DFT results

compound & space group & system & functional & remark & result & measured \\
\hline
CaZnGe2O6 & R-3 & - & rigid-ion Morse (force field) & - & elastic constant C44 31.41 GPa; Poisson's ratio (Hill average) 0.276; longitudinal speed of sound in a polycrystal 6.504 km/s; transverse speed of sound in a polycrystal 3.617 km/s; elastic Debye temperature 519.0 K & - \\
C14H8O2 & P21/c & at 1.5 GPa & MS1 & doubtful & hole mass (harmonic mean over directions) 2.275 m_e & - \\
UFeS3 & Cmcm & - & OFR2 & - & magnetic moment 0.40 μB/atom & - \\
Ti2CoAl5 & P4/mmm & under 1.5 GPa & PBEsol & - & lattice constant a 5.491 Å; lattice constant c 3.810 Å; density 4.186 g/cm³; mean distance to the nearest neighbour 2.659 Å; shortest distance from Al to its first shell of neighbours 2.607 Å; longest distance from Al to its first shell of neighbours 2.884 Å & - \\
FeGe2 & I4/mcm & - & HSE06 & - & density of states within about 0.2 eV of the Fermi level 0.219 states/eV per atom; spin polarisation near the Fermi level 45.34 %; largest spin moment on one atom 2.559 μB & ordered moment = 1.2 μB (for Fe) \\
ZnTiO3 & R-3 & - & PBEsol+DMFT & - & largest lasting moment of a d shell in the paramagnet 0.022 μB; largest instantaneous moment of a d shell 1.195 μB & - \\
Ge6Se5 & C2/m & - & MACE-MPA-0 (machine-learned potential) & without LO-TO splitting & highest zone-center phonon 186 cm-1 & - \\
Zr2Mo2C3N & R-3m & - & r2SCAN & - & volume 11.6 Å³/atom & - \\